DFT results

Q: What does DFT (r2SCAN) give for VMoN$_2$ [P$\bar{3}$m1] (remark: without LO-TO splitting)?
A: The highest-frequency Γ mode without LO–TO splitting is 624 cm-1.

Q: What does DFT (PBEsol) give for cesium germanium trichloride (CsGeCl$_3$) [R3m] (remark: without LO-TO splitting)?
A: The highest-frequency Γ mode without LO–TO splitting is 171 cm-1.
In the lab, it shows a highest zone-centre phonon of 237 cm⁻¹ (powder, unpolarised Raman).

Task: estimate the DFT (PBE) result for InGaPAs [R3m] (under biaxial strain of +1.5% in the (0001) plane, other dimensions fixed) (remark: without LO-TO splitting).
Answer: highest-frequency Γ mode without LO–TO splitting 315 cm-1

Q: What does PET-OMat-S (machine-learned potential) give for TaW [Cmmm] (remark: without LO-TO splitting)?
A: The highest-frequency Γ mode without LO–TO splitting is 186 cm-1.

Q: What does DFT (PBEsol) give for Pb2SSe [P4/mmm] (+2% uniaxial strain along [001]) (remark: without LO-TO splitting)?
A: The highest-frequency Γ mode without LO–TO splitting is 90 cm-1.

Task: estimate the GFN1-xTB (tight binding) result for epsilon-dititanium nitride [P4$_2$/mnm] (ε_[100] = -3%, uniaxial) (remark: without LO-TO splitting).
Answer: highest-frequency Γ mode without LO–TO splitting 332 cm-1

Task: estimate the SevenNet-0 (machine-learned potential) result for CuAu-I ordered InGaAs2 [P-4m2] (remark: without LO-TO splitting).
Answer: highest-frequency Γ mode without LO–TO splitting 216 cm-1

Q: What does SevenNet-0 (machine-learned potential) give for Sr$_2$ZrVS$_6$ [P$\bar{3}$m1] (remark: without LO-TO splitting)?
A: The highest-frequency Γ mode without LO–TO splitting is 370 cm-1.